DFT results

MACE-MPA-0 (machine-learned potential) gives trigonal PbZn5SeTe5 (P3m1) a min. optical phonon freq. at Γ (imag. as negative) of 10.59 1/cm.
GGA-PBEsol gives GeWO5 (I4mm) a unit-cell parameter a of 5.056 Å, a unit cell dimension c of 8.825 Å, a crystal density of 4.952 g/cm3 and a ⟨d_NN⟩ of 1.807 Å.
PBE+D3(BJ) predicts that 1T-SnSe2 (P-3m1) (uniaxially strained by +1.5% along [1-100]) has a min. optical phonon freq. at Γ (imag. as negative) of 124.7 1/cm.
GGA-PBEsol predicts that monoclinic Sc4GaAl3N8 (Pm) has a directionally averaged hole effective mass (harmonic mean) of 0.329 m_e.
PET-OMat-S (machine-learned potential) gives GeSi3O8 (P3) (+2% biaxial strain in the (10-10) plane) a strain energy of 6.754 meV/atom and a mean biaxial stress (tension positive) of 3.250 GPa.
GGA-PBE gives VCrH (Cm) (+4.5% biaxial strain in the (001) plane) a calculated E_gap of 0.00 eV.
GW (G₀W₀@PBEsol) gives BaTiO3 (Amm2) (+1.2% biaxial strain in the (100) plane) a calculated E_gap of 4.26 eV. When unstrained BaTiO3 (perovskite, P4mm) is measured, the band gap is 3.3 eV (approximate).
GGA-PBEsol predicts that Mg2GeSiN4 (Pc) has an aggregate shear-wave velocity V_S of 4.947 km/s and an elastic Debye temperature θ_D of 731.8 K.
r²SCAN predicts that monoclinic In3Cu5O4 (Cm) (pressure: 1.5 GPa) has a maximum first-shell Cu–neighbour separation r_max of 1.875 Å and a ΔV/V of -1.998 %.
RPBE gives cubic Ti (Fm-3m) a calculated E_gap of 0.00 eV. In the lab, Ti (P63/mmc) shows a band gap of 0 eV (a metal, no gap).
DFT-LDA predicts that rhombohedral ScYO3 (R3c) (remark: doubtful: it includes the strain energy of another functional's geometry) has a formation enthalpy of -3.90 eV atom⁻¹.
GGA-PBEsol gives orthorhombic CdHgPBr (Pmm2) (remark: without LO-TO splitting) a highest-frequency Γ mode without LO–TO splitting of 371 1/cm.
SevenNet-l3i5 (machine-learned potential) gives rock salt SmO (pressure: 3 GPa) (remark: without LO-TO splitting) a highest-frequency Γ mode without LO–TO splitting of 291 1/cm.
optB88-vdW gives tetragonal Zr2V2GeSi (P4mm) a density of electronic states g(E) within roughly 0.2 eV on either side of the Fermi level of 0.491 states/eV per atom.
PBE+U predicts that orthorhombic YCoGe2O7 (Cmme) has a formation enthalpy of -2.35 eV atom⁻¹.
EAM (force field) predicts that L10 NiFe (uniaxially strained by +3% along [001]) has a strain energy of 2.530 meV/atom and a σ (uniaxial, tension positive) of 2.536 GPa.
GGA-PBE predicts that KLaRu2O6 (P4/mmm) (+6.75% shear strain between [100] and [001]) (remark: doubtful) has a total magnetic moment per atom of 0.10 Bohr magnetons per atom.
SevenNet-0 (machine-learned potential) predicts that cubic ZrGe (Fm-3m) has a longitudinal wave speed c_L in a polycrystal of 4.743 km/s, an aggregate shear-wave velocity V_S of 2.129 km/s and an elastic Debye temperature θ_D of 259.7 K.
MACE-MPA-0 (machine-learned potential) predicts that V4Ni4PbSi3 (P-43m) has a longitudinal wave speed c_L in a polycrystal of 5.547 km/s, an aggregate shear-wave velocity V_S of 2.822 km/s and an elastic Debye temperature θ_D of 383.8 K.
PET-OMat-S (machine-learned potential) predicts that rhombohedral Ga3Al2Sb3Bi2 (R3m) has a compression modulus of 40 GPa.
rSCAN predicts that cubic CuAlCr4S8 (F-43m) (remark: doubtful: it includes the strain energy of another functional's geometry) has a formation enthalpy of -1.06 eV atom⁻¹.
PET-OMat-S (machine-learned potential) predicts that calcite-type VBO3 (R-3c) has an elastic stiffness constant C44 of 68.49 GPa, a Poisson's ratio (Voigt–Reuss–Hill average) of 0.315, a longitudinal wave speed c_L in a polycrystal of 8.681 km/s, an aggregate shear-wave velocity V_S of 4.514 km/s and an elastic Debye temperature θ_D of 712.7 K.
GGA-PBE gives monoclinic ordered Hf0.5Ti0.5O2 (P21/c) (strained +6.75% in shear between [001] and [010]) a ⟨d_NN⟩ of 1.981 Å, a shortest Ti–X distance (X in the first shell) of 1.927 Å and a maximum first-shell Ti–neighbour separation r_max of 2.108 Å.
GGA-PBEsol predicts that tetragonal HfZrCN (P4/mmm) (pressure: 4.5 GPa) has an average volume per atom of 11.8 A^3/atom.